r2SCAN predicts that monoclinic In7GaTe8 in C2, monoclinic has a lattice constant a of 11.14 Å, a lattice constant b of 8.594 Å and a lattice constant c of 11.17 Å.

r2SCAN gives Cu substituting for Ge in post-perovskite MgGeO3 in Cmcm (1 in 6) a lattice constant a of 2.821 Å, a lattice constant b of 9.338 Å, a lattice constant c of 6.909 Å, a mean distance from the doped site to its 6 nearest neighbours of 1.947 Å and a change in volume per atom of 0.025 %.

r2SCAN gives As substituting for Si (8-fold site) in Sr3Si5 in P31m (1 in 15) a lattice constant a of 7.179 Å, a lattice constant c of 4.548 Å, a mean distance from the doped site to its 2 nearest neighbours of 2.469 Å and a change in volume per atom of -0.268 %.

r2SCAN predicts that monoclinic Sr2RuTlO6 in C2/m, monoclinic (remark: not the ground state) has a lattice constant a of 9.897 Å, a lattice constant b of 5.733 Å and a lattice constant c of 5.855 Å.

r2SCAN gives tetragonal ScNbSi in P4/nmm, tetragonal a lattice constant a of 3.898 Å, a lattice constant c of 7.343 Å, a density of 4.940 g/cm³, a mean distance to the nearest neighbour of 2.764 Å and a mean distance from Sc to its 5 nearest neighbours of 2.841 Å.

r2SCAN gives rhombohedral BaB2GeO6 in R-3, rhombohedral a lattice constant a of 4.852 Å and a lattice constant c of 17.27 Å.

r2SCAN gives Sr2P in R-3m a lattice constant a of 4.460 Å, a lattice constant c of 22.42 Å, a density of 2.660 g/cm³, a mean distance to the nearest neighbour of 3.011 Å and a shortest distance between two atoms of 3.011 Å.

r2SCAN predicts that a Ba dopant on a Sr site (Ba_Sr) in cubic Sr2MgAg in Fm-3m, cubic (1 in 16) has a lattice constant a of 8.114 Å, a mean distance from the doped site to its 8 nearest neighbours of 3.584 Å and a change in volume per atom of 0.860 %.

PBEsol gives a Zr dopant on a Nb site (Zr_Nb) in hexagonal Nb2Mn3Al in P6_3/mmc, hexagonal (1 in 12) a lattice constant a of 4.826 Å, a lattice constant c of 7.993 Å, a mean distance from the doped site to its 16 nearest neighbours of 2.894 Å and a change in volume per atom of 0.650 %.

r2SCAN predicts that hexagonal Sr16Cu15Pd in P-6m2, hexagonal has a lattice constant a of 8.578 Å and a lattice constant c of 15.78 Å.

r2SCAN predicts that monoclinic Al4GaP3As2 in Cm, monoclinic has a lattice constant a of 20.40 Å, a lattice constant b of 3.930 Å and a lattice constant c of 5.549 Å.

r2SCAN predicts that tetragonal Zr4CoNi in I422, tetragonal has a lattice constant a of 6.384 Å and a lattice constant c of 5.370 Å.

r2SCAN gives a Ru dopant on a Zn site (Ru_Zn) in chalcopyrite zinc germanium diphosphide in I-42d, tetragonal (1 in 8) a lattice constant a of 5.463 Å, a lattice constant c of 10.62 Å, a mean distance from the doped site to its 4 nearest neighbours of 2.245 Å and a change in volume per atom of -0.291 %.

r2SCAN gives Na2GeHfSe4 in P2/m a lattice constant a of 6.952 Å, a lattice constant b of 3.941 Å and a lattice constant c of 7.153 Å.

PBEsol gives a Cl dopant on a F site (Cl_F) in cubic rubidium hexafluorotitanate(IV) in Fm-3m, cubic (1 in 24) a lattice constant a of 8.686 Å, a mean distance from the doped site to its nearest neighbour of 2.380 Å and a change in volume per atom of 3.244 %.

r2SCAN predicts that a Hg dopant on a Zn site (Hg_Zn) in tetragonal MgCdZn2S4 in I-42m, tetragonal (1 in 8) has a lattice constant a of 5.593 Å, a lattice constant c of 11.29 Å, a mean distance from the doped site to its 4 nearest neighbours of 2.544 Å and a change in volume per atom of 1.766 %.

r2SCAN gives tetragonal NbIr3Al2 in P4/mmm, tetragonal a lattice constant a of 2.920 Å, a lattice constant c of 10.02 Å, a density of 14.07 g/cm³, a mean distance to the nearest neighbour of 2.615 Å and a mean distance from Al to its 8 nearest neighbours of 2.579 Å.

r2SCAN gives hexagonal palladium monotelluride a lattice constant a of 4.184 Å and a lattice constant c of 5.741 Å. In the lab, it shows a = 4.152, c = 5.672 Å (diffraction).

r2SCAN predicts that monoclinic ScNiAl4 in P2_1/m, monoclinic has a lattice constant a of 3.955 Å, a lattice constant b of 6.530 Å and a lattice constant c of 7.695 Å.

r2SCAN gives Fe2PtPdGaSi in P4mm a lattice constant a of 3.548 Å, a lattice constant c of 6.482 Å, a density of 10.40 g/cm³, a mean distance to the nearest neighbour of 2.429 Å and a mean distance from Ga to its 9 nearest neighbours of 2.549 Å.

r2SCAN gives a P dopant on a Te site (P_Te) in rhombohedral Ti2Te3 in R-3, rhombohedral (1 in 18) a lattice constant a of 6.757 Å, a lattice constant c of 18.95 Å, a mean distance from the doped site to its 4 nearest neighbours of 2.469 Å and a change in volume per atom of -1.363 %.

r2SCAN gives monoclinic Ni5As in C2/m, monoclinic a lattice constant a of 5.038 Å, a lattice constant b of 6.959 Å and a lattice constant c of 7.575 Å.

HSE06 predicts that Sn3GeO5 in P21 has a lattice constant a of 5.426 Å, a lattice constant b of 10.12 Å and a lattice constant c of 5.521 Å.

r2SCAN gives a Sn dopant on an In site (Sn_In) (6-fold site) in trigonal Ni2AgIn in P-3m1, trigonal (1 in 9) a lattice constant a of 5.093 Å, a lattice constant c of 8.741 Å, a mean distance from the doped site to its 6 nearest neighbours of 2.529 Å and a change in volume per atom of -0.015 %.

r2SCAN predicts that an In dopant on a Zn site (In_Zn) in monoclinic Cu2ZnSnSe3Te in Cm, monoclinic (1 in 4) has a lattice constant a of 8.286 Å, a lattice constant b of 8.298 Å, a lattice constant c of 7.148 Å, a mean distance from the doped site to its 4 nearest neighbours of 2.675 Å and a change in volume per atom of 2.403 %.

r2SCAN gives Cu substituting for Co (site 2 of 2) in CaCo2P2 in P3221 (1 in 12) a lattice constant a of 6.374 Å, a lattice constant c of 6.565 Å, a mean distance from the doped site to its 4 nearest neighbours of 2.252 Å and a change in volume per atom of 1.845 %.

r2SCAN+D3(BJ) gives trigonal Bi4As2S3 in P-3m1, trigonal a lattice constant a of 4.103 Å and a lattice constant c of 16.21 Å.

r2SCAN gives a Ta dopant on a Mo site (Ta_Mo) in hexagonal TiWMo2Co12 in P-6m2, hexagonal (1 in 6) a lattice constant a of 5.052 Å, a lattice constant c of 8.107 Å, a mean distance from the doped site to its 12 nearest neighbours of 2.553 Å and a change in volume per atom of 0.377 %.

r2SCAN gives an In dopant on a Sb site (In_Sb) in hexagonal Hf5ZnSb3 in P6_3/mcm, hexagonal (16.7% In) a lattice constant a of 8.560 Å, a lattice constant c of 5.758 Å, a mean distance from the doped site to its 9 nearest neighbours of 3.009 Å and a change in volume per atom of 0.273 %.

r2SCAN gives orthorhombic Sc3In2AlN6 in Amm2, orthorhombic a lattice constant a of 4.508 Å, a lattice constant b of 4.513 Å and a lattice constant c of 13.45 Å.

PBEsol predicts that a substitutional Rh atom (Rh_Co) in cubic cobalt metal in Fm-3m, cubic (1 in 27) has a lattice constant a of 3.487 Å, a mean distance from the doped site to its 12 nearest neighbours of 2.500 Å and a change in volume per atom of 1.471 %.

r2SCAN gives tetragonal Ba3Au4Al4 in I-42m, tetragonal a lattice constant a of 8.208 Å and a lattice constant c of 8.208 Å.